Calculated properties

copper selenophosphate (I-42m), temperature: 300; Boltzmann equation in the hybrid HSE06; mean phonon thermal conductivity at 300 K from Boltzmann transport with the HSE06 hybrid functional 2.40 W/(m K); lowest principal lattice thermal conductivity (LTC) at 300 K from an HSE06 phonon BTE calculation 2.33 W/(m K); ratio of largest to smallest principal lattice thermal conductivity at 300 K from the phonon Boltzmann equation at the HSE06 level 1.09; mode-averaged relative phonon linewidth ⟨Γ/ω⟩ (HSE06 + BTE, 300 K) 4.89 %; κ_C/(κ_P + κ_C) at 300 K (phonon BTE, HSE06) 5.71 %
PbSrO2 (P2_1/m), temperature: 300; Boltzmann equation in the hybrid HSE06+D3 (remark: relaxed again to a c axis 8% shorter than its try's); mean phonon thermal conductivity at 300 K from Boltzmann transport with the HSE06 hybrid functional 4.54 W/(m K); lowest principal lattice thermal conductivity (LTC) at 300 K from an HSE06 phonon BTE calculation 1.42 W/(m K); ratio of largest to smallest principal lattice thermal conductivity at 300 K from the phonon Boltzmann equation at the HSE06 level 5.79; mode-averaged relative phonon linewidth ⟨Γ/ω⟩ (HSE06 + BTE, 300 K) 3.08 %; κ_C/(κ_P + κ_C) at 300 K (phonon BTE, HSE06) 3.97 %
MoLuO4 (P-1), temperature: 300, grain: 20; Boltzmann equation in the hybrid HSE06; mean phonon thermal conductivity at 300 K from Boltzmann transport with the HSE06 hybrid functional 7.23 W/(m K); lowest principal lattice thermal conductivity (LTC) at 300 K from an HSE06 phonon BTE calculation 5.36 W/(m K); ratio of largest to smallest principal lattice thermal conductivity at 300 K from the phonon Boltzmann equation at the HSE06 level 1.64; mode-averaged relative phonon linewidth ⟨Γ/ω⟩ (HSE06 + BTE, 300 K) 1.65 %; κ_C/(κ_P + κ_C) at 300 K (phonon BTE, HSE06) 3.60 %; average lattice thermal conductivity at 300 K for a grain size of 20 nm (HSE06) 2.98 W/(m K)
HgCd4Te5 (R3m), temperature: 300; Boltzmann equation in the hybrid HSE06; mean phonon thermal conductivity at 300 K from Boltzmann transport with the HSE06 hybrid functional 2.41 W/(m K); lowest principal lattice thermal conductivity (LTC) at 300 K from an HSE06 phonon BTE calculation 1.98 W/(m K); ratio of largest to smallest principal lattice thermal conductivity at 300 K from the phonon Boltzmann equation at the HSE06 level 1.33; mode-averaged relative phonon linewidth ⟨Γ/ω⟩ (HSE06 + BTE, 300 K) 3.37 %; κ_C/(κ_P + κ_C) at 300 K (phonon BTE, HSE06) 3.89 %
In2CuAsTe2 (I-4m2), temperature: 300; Boltzmann equation in the hybrid HSE06; mean phonon thermal conductivity at 300 K from Boltzmann transport with the HSE06 hybrid functional 8.04 W/(m K); lowest principal lattice thermal conductivity (LTC) at 300 K from an HSE06 phonon BTE calculation 5.93 W/(m K); ratio of largest to smallest principal lattice thermal conductivity at 300 K from the phonon Boltzmann equation at the HSE06 level 1.53; mode-averaged relative phonon linewidth ⟨Γ/ω⟩ (HSE06 + BTE, 300 K) 1.36 %; κ_C/(κ_P + κ_C) at 300 K (phonon BTE, HSE06) 0.83 %
Al5AgS8 (F-43m), temperature: 300; Boltzmann equation in the hybrid HSE06; mean phonon thermal conductivity at 300 K from Boltzmann transport with the HSE06 hybrid functional 3.23 W/(m K); lowest principal lattice thermal conductivity (LTC) at 300 K from an HSE06 phonon BTE calculation 3.23 W/(m K); ratio of largest to smallest principal lattice thermal conductivity at 300 K from the phonon Boltzmann equation at the HSE06 level 1.00; mode-averaged relative phonon linewidth ⟨Γ/ω⟩ (HSE06 + BTE, 300 K) 2.22 %
VTa4MgO12 (P1), temperature: 300; Boltzmann equation in the hybrid HSE06 (remark: without scattering by spins); mean phonon thermal conductivity at 300 K from Boltzmann transport with the HSE06 hybrid functional 8.06 W/(m K); lowest principal lattice thermal conductivity (LTC) at 300 K from an HSE06 phonon BTE calculation 6.47 W/(m K); ratio of largest to smallest principal lattice thermal conductivity at 300 K from the phonon Boltzmann equation at the HSE06 level 1.46
InCuTeS (Cc), temperature: 300; Boltzmann equation in the hybrid HSE06; mean phonon thermal conductivity at 300 K from Boltzmann transport with the HSE06 hybrid functional 5.52 W/(m K); lowest principal lattice thermal conductivity (LTC) at 300 K from an HSE06 phonon BTE calculation 4.86 W/(m K); ratio of largest to smallest principal lattice thermal conductivity at 300 K from the phonon Boltzmann equation at the HSE06 level 1.30; mode-averaged phonon linewidth normalized by frequency at 300 K with the HSE06 hybrid functional 2.4 %; κ_C/(κ_P + κ_C) at 300 K (phonon BTE, HSE06) 1.40 %
lead-tin yellow type I (P4_2/mbc), temperature: 300; Boltzmann equation in the hybrid HSE06; mean phonon thermal conductivity at 300 K from Boltzmann transport with the HSE06 hybrid functional 4.00 W/(m K); lowest principal lattice thermal conductivity (LTC) at 300 K from an HSE06 phonon BTE calculation 3.03 W/(m K); ratio of largest to smallest principal lattice thermal conductivity at 300 K from the phonon Boltzmann equation at the HSE06 level 1.95; mode-averaged relative phonon linewidth ⟨Γ/ω⟩ (HSE06 + BTE, 300 K) 2.21 %; κ_C/(κ_P + κ_C) at 300 K (phonon BTE, HSE06) 7.08 %
CdCuAgGeSe4 (I-4), temperature: 300; Boltzmann equation in the hybrid HSE06; mean phonon thermal conductivity at 300 K from Boltzmann transport with the HSE06 hybrid functional 1.69 W/(m K); lowest principal lattice thermal conductivity (LTC) at 300 K from an HSE06 phonon BTE calculation 1.48 W/(m K); ratio of largest to smallest principal lattice thermal conductivity at 300 K from the phonon Boltzmann equation at the HSE06 level 1.22; mode-averaged relative phonon linewidth ⟨Γ/ω⟩ (HSE06 + BTE, 300 K) 4.39 %
HgMgSeS (P3m1), temperature: 300; Boltzmann equation in the hybrid HSE06; mean phonon thermal conductivity at 300 K from Boltzmann transport with the HSE06 hybrid functional 3.30 W/(m K); lowest principal lattice thermal conductivity (LTC) at 300 K from an HSE06 phonon BTE calculation 2.15 W/(m K); ratio of largest to smallest principal lattice thermal conductivity at 300 K from the phonon Boltzmann equation at the HSE06 level 1.80; mode-averaged relative phonon linewidth ⟨Γ/ω⟩ (HSE06 + BTE, 300 K) 4.16 %; κ_C/(κ_P + κ_C) at 300 K (phonon BTE, HSE06) 3.01 %
Ruddlesden-Popper Sr2TiO4 (I4/mmm), temperature: 300; Boltzmann equation in the hybrid HSE06; mean phonon thermal conductivity at 300 K from Boltzmann transport with the HSE06 hybrid functional 5.73 W/(m K); lowest principal lattice thermal conductivity (LTC) at 300 K from an HSE06 phonon BTE calculation 4.67 W/(m K); ratio of largest to smallest principal lattice thermal conductivity at 300 K from the phonon Boltzmann equation at the HSE06 level 1.34; mode-averaged relative phonon linewidth ⟨Γ/ω⟩ (HSE06 + BTE, 300 K) 3.89 %; κ_C/(κ_P + κ_C) at 300 K (phonon BTE, HSE06) 9.16 %; vs measured: Sr2TiO4 (I4/mmm): thermal conductivity = 2.9 W/(m K) (film, 200 nm, along c, 295 K, time-domain thermoreflectance)
Ga2CuLiTe4 (I-4), temperature: 300; Boltzmann equation in the hybrid HSE06; mean phonon thermal conductivity at 300 K from Boltzmann transport with the HSE06 hybrid functional 6.95 W/(m K); lowest principal lattice thermal conductivity (LTC) at 300 K from an HSE06 phonon BTE calculation 6.58 W/(m K); ratio of largest to smallest principal lattice thermal conductivity at 300 K from the phonon Boltzmann equation at the HSE06 level 1.17; mode-averaged relative phonon linewidth ⟨Γ/ω⟩ (HSE06 + BTE, 300 K) 1.40 %; κ_C/(κ_P + κ_C) at 300 K (phonon BTE, HSE06) 1.00 %
GaSrSbO5 (P-1), temperature: 300; Boltzmann equation in the hybrid HSE06; mean phonon thermal conductivity at 300 K from Boltzmann transport with the HSE06 hybrid functional 5.99 W/(m K); smallest eigenvalue of the HSE06 κ_l tensor at 300 K 4.75 W/(m K); ratio of largest to smallest principal lattice thermal conductivity at 300 K from the phonon Boltzmann equation at the HSE06 level 1.76; mode-averaged relative phonon linewidth ⟨Γ/ω⟩ (HSE06 + BTE, 300 K) 1.87 %; κ_C/(κ_P + κ_C) at 300 K (phonon BTE, HSE06) 6.46 %
palladium selenate (C2/c), temperature: 300; Boltzmann equation in the hybrid HSE06; mean phonon thermal conductivity at 300 K from Boltzmann transport with the HSE06 hybrid functional 6.27 W/(m K); lowest principal lattice thermal conductivity (LTC) at 300 K from an HSE06 phonon BTE calculation 3.47 W/(m K); ratio of largest to smallest principal lattice thermal conductivity at 300 K from the phonon Boltzmann equation at the HSE06 level 2.50; mode-averaged relative phonon linewidth ⟨Γ/ω⟩ (HSE06 + BTE, 300 K) 2.29 %; κ_C/(κ_P + κ_C) at 300 K (phonon BTE, HSE06) 4.38 %
AlGaAsP (I2_12_12_1), temperature: 300; Boltzmann equation in the hybrid HSE06; mean phonon thermal conductivity at 300 K from Boltzmann transport with the HSE06 hybrid functional 31.58 W/(m K); smallest eigenvalue of the HSE06 κ_l tensor at 300 K 29.78 W/(m K); κ_L,max/κ_L,min (HSE06, 300 K) 1.11; mode-averaged phonon linewidth normalized by frequency at 300 K with the HSE06 hybrid functional 0.5 %; κ_C/(κ_P + κ_C) at 300 K (phonon BTE, HSE06) 0.23 %